crystal & space group & system & functional & remark & result & measured \\
\hline
trigonal Ba$_3$SrNb$_2$O$_9$ & P$\bar{3}$m1, #164 & ε$_{biax}$ = -2.4% in the (0001) plane & HSE06 & - & theoretical band gap 4.53 eV & - \\
Sc4TiVPt6 & C2/m & - & PET-OMat-S (machine-learned potential) & - & Hill-averaged shear modulus G$_H$ 34.42 GPa; Hill-averaged Young's modulus 95.55 GPa; Poisson's ratio ν$_H$ in the Hill approximation 0.388; polycrystalline longitudinal elastic wave velocity v$_l$ 4.009 km/s; S-wave velocity of the polycrystalline material 1.714 km/s; θ$_D$ from the mean sound velocity 223.8 K & - \\
tetragonal PtAl$_5$ & I4/mcm, #140 & - & r2SCAN & - & phonon-limited basal-plane resistivity at 300 K 38.18 μΩ-cm; phonon-induced electrical resistivity in the c direction at 300 K 9.829 μΩ-cm; EPC constant λ 0.287; electron MFP at 300 K 12.86 nm & - \\
Li2BaSrSb2 & P-4m2 & - & r2SCAN & - & reciprocal of the direction-averaged inverse hole effective mass 1.125 m_e & - \\
orthorhombic TiMoPtNi & Pmmm, #47 & - & SCAN & - & ΔE$_f$ -0.55 eV/atom & - \\
orthorhombic KAuSe & Cmcm, #63 & - & HSE12s & - & lowest q = 0 optical phonon frequency ν$_{opt}$ (minus sign if imaginary) 21.10 cm⁻¹ & - \\
Cd3Al3SbAs2Se3 & Cm & - & r2SCAN & - & reciprocal of the direction-averaged inverse hole effective mass 0.245 m_e; maximum phonon frequency at Γ (simulation cell) 342.5 cm⁻¹; mixing energy relative to CdAlAsSe and CdAlSbSe in the R3m structure 0.234 meV per atom & - \\
inverse spinel Mg$_2$TiO$_4$ & Imma, #74 & - & r2SCAN+D3(BJ)-ATM & - & theoretical band gap 3.13 eV & - \\
orthorhombic ordered In$_{0.4}$Ga$_{0.6}$As & Imm2, #44 & - & PET-OMat-S (machine-learned potential) & - & lowest q = 0 optical phonon frequency ν$_{opt}$ (minus sign if imaginary) 45.25 cm⁻¹; average lattice thermal conductivity at 300 K 12.10 W/(m K); orientation-averaged phonon thermal conductivity at 300 K for isotopically pure material 12.16 W/(m K) & - \\
monoclinic CoNi$_3$Cu$_2$ & P2/m, #10 & - & HSE06 & - & theoretical band gap 0.00 eV & - \\
hexagonal HfNbCN & P$\bar{6}$m2, #187 & - & PET-MAD-S 1.6 (machine-learned potential) & - & average volume per atom 11.5 Å³ per atom & - \\
rhombohedral InGa$_3$PAs$_3$ & R3m, #160 & under uniaxial strain of +3% in the [1$\bar{1}$00] direction, other dimensions fixed & r2SCANh & - & theoretical band gap 0.75 eV & - \\
MoPt2Au2 & P-3m1 & +1% uniaxial strain along [1-100] & SCAN & - & DOS within ~0.2 eV of E$_F$ 0.800 states/eV per atom & - \\
trigonal LaAl$_2$B$_2$ & P$\bar{3}$m1, #164 & same cell size and shape as LaAl$_2$C$_2$ & PBEsol & - & DOS within ~0.2 eV of E$_F$ 0.412 states/eV per atom; isotropically averaged Drude plasma energy 4.644 eV; Drude ħω_p (ab-plane component) 4.655 eV; c-axis Drude plasma frequency 4.621 eV; direction-averaged ρλ 12.98 10⁻¹⁶ Ω m²; basal-plane resistivity scaling figure of merit (ρ$_{0λ}$) 12.67 10⁻¹⁶ Ω m² & - \\
rhombohedral ordered Sn$_{0.2}$Ge$_{0.8}$ & R3m, #160 & - & HSE06 & - & ΔE$_f$ 0.05 eV/atom & - \\
trigonal InAl$_5$As$_3$Sb$_3$ & P3m1, #156 & ε$_{biax}$ = -1% in the (11$\bar{2}$0) plane & HSE06 & - & cell parameter a 4.216 angstrom; unit-cell edge length c 20.60 angstrom; density ρ 4.364 g/cm^3; mean nearest-neighbour distance 2.535 angstrom; shortest center-to-vertex distance in the Sb coordination polyhedron 2.611 angstrom; longest Sb–neighbour distance in the first coordination sphere 2.647 angstrom & - \\
tetragonal RuCuZn$_2$ & P4/mmm, #123 & - & PBEsol & - & direction-averaged ρλ 11.68 10⁻¹⁶ Ω m²; basal-plane resistivity scaling figure of merit (ρ$_{0λ}$) 10.03 10⁻¹⁶ Ω m²; ρ × λ parallel to the c axis 17.42 10⁻¹⁶ Ω m²; Poisson's ratio ν$_H$ in the Hill approximation 0.320; polycrystalline longitudinal elastic wave velocity v$_l$ 5.348 km/s; S-wave velocity of the polycrystalline material 2.750 km/s & - \\
orthorhombic MgZn$_4$S$_3$Te$_2$ & Imm2, #44 & ε_[100] = +1%, uniaxial & PBEsol & without LO-TO splitting & maximum zone-center phonon frequency (no LO-TO splitting) 347 cm⁻¹ & - \\
tetragonal Ca$_4$PbTe$_5$ & I4/mmm, #139 & [100], [001] shear strain component = +5.4% & r2SCAN & without LO-TO splitting & maximum zone-center phonon frequency (no LO-TO splitting) 187 cm⁻¹ & - \\
triclinic CsGeTeS$_2$ & P1, #1 & - & r2SCAN & doubtful: two programs disagree under PBEsol & electron effective mass m* 0.64 m_e & - \\
rhombohedral Ta$_2$PtGa$_3$ & R$\bar{3}$m, #166 & - & PBEsol & - & lowest q = 0 optical phonon frequency ν$_{opt}$ (minus sign if imaginary) 22.76 cm⁻¹ & - \\
cubic Sr$_3$ZnO & Pm$\bar{3}$m, #221 & - & r2SCAN & - & DOS within ~0.2 eV of E$_F$ 0.869 states/eV per atom; isotropically averaged Drude plasma energy 3.112 eV; direction-averaged ρλ 19.70 10⁻¹⁶ Ω m² & - \\
Au3AlRh2S6 & C2/m & - & PBEsol & - & average volume per atom 18.6 Å³ per atom & - \\
rhombohedral Cd$_2$Zn$_5$S$_5$Te$_2$ & R3m, #160 & - & PBEsol & without LO-TO splitting & maximum zone-center phonon frequency (no LO-TO splitting) 328 cm⁻¹ & - \\
orthorhombic PbZnS$_2$ & Pmn2$_1$, #31 & - & r2SCAN+SOC & - & average volume per atom 25.5 Å³ per atom & - \\
orthorhombic HfSi & Cmcm, #63 & - & rev-vdW-DF2 & doubtful: it includes the strain energy of another functional's geometry & ΔE$_f$ -0.82 eV/atom & HfSi (Pnma): formation enthalpy -0.737 eV/atom (298 K, listed as formation energy) \\
hexagonal TiSiC$_2$ & P6$_3$mc, #186 & - & rMS-RPBEl & - & theoretical direct band gap 1.153 eV & - \\
PtIn2 & Fm-3m & +1.2% biaxial strain in the (111) plane & r2SCAN & - & average volume per atom 22.1 Å³ per atom & unstrained PtIn2 (Fm-3m): volume 21.48 Å³/atom (diffraction) \\
orthorhombic Ta$_4$C$_3$Si & Pmm2, #25 & - & optB88-vdW & - & ΔE$_f$ -0.12 eV/atom & - \\
cubic TiV$_3$Ru$_4$ & Im$\bar{3}$m, #229 & - & PBEsol & - & DOS within ~0.4 eV of E$_F$ 1.396 states/eV per atom; spin polarisation in the vicinity of the Fermi level 7.97 %; Hill-averaged shear modulus G$_H$ 100.0 GPa; Hill-averaged Young's modulus 266.1 GPa; maximum phonon frequency at Γ (simulation cell) 298.9 cm⁻¹; maximum spin magnetic moment on a single atom 0.172 Bohr magnetons & - \\
monoclinic ordered GaP$_{0.5}$As$_{0.5}$ & P2$_1$/m, #11 & - & GAM & - & average volume per atom 23.2 Å³ per atom & - \\
tetragonal Mg$_3$Pt$_2$In & P4/mmm, #123 & - & r2SCAN & - & average volume per atom 17.8 Å³ per atom & - \\